DFT results

TaRhNi4 in F-43m was studied in r²SCAN, where its V/N equals 11.9 Å3/atom.

When Bi2TeSe2 (R-3m) is measured, the volume is 29.43 Å³/atom (diffraction). Within PET-OMat-S+D3(BJ) (machine-learned potential), Bi2TeSe2 in C2/m is found to have a V/N of 30.1 Å3/atom.

C7Si9 in R3m was studied in PET-OMAD-S (machine-learned potential), where its V/N equals 11.2 Å3/atom.

Within PET-OMat-S (machine-learned potential), HfCdSb in P4/nmm is found to have a V/N of 24.0 Å3/atom.

In2CoSc3 in P4/mmm (-1.2% isotropic strain within the (110) plane) was studied in BEEF-vdW, where its V/N equals 20.1 Å3/atom.

ε-InSe in P-6m2 was studied in DFT-LDA, where its V/N equals 27.7 Å3/atom.

Measurements on unstrained Sn (I41/amd) find a volume of 27.05 Å³/atom (diffraction). Within r²SCAN, white tin (Sn) (+1.5% axial strain in the [110] direction) is found to have a V/N of 27.7 Å3/atom.

Within GGA-PBEsol, ZnGaInO4 in R3m (-0.5% isotropic strain within the (10-10) plane) is found to have a V/N of 11.6 Å3/atom.

PtGdCdGe2 in I-4m2 was studied in GGA-PBEsol, where its V/N equals 19.2 Å3/atom.

InY2Si in Amm2 was studied in r²SCAN, where its V/N equals 25.0 Å3/atom.

Mo3TiN4 in P-3m1 was studied in MACE-MPA-0 (machine-learned potential), where its V/N equals 9.9 Å3/atom.

SrRbH2F in P4/mmm was studied in HSE, where its V/N equals 21.9 Å3/atom.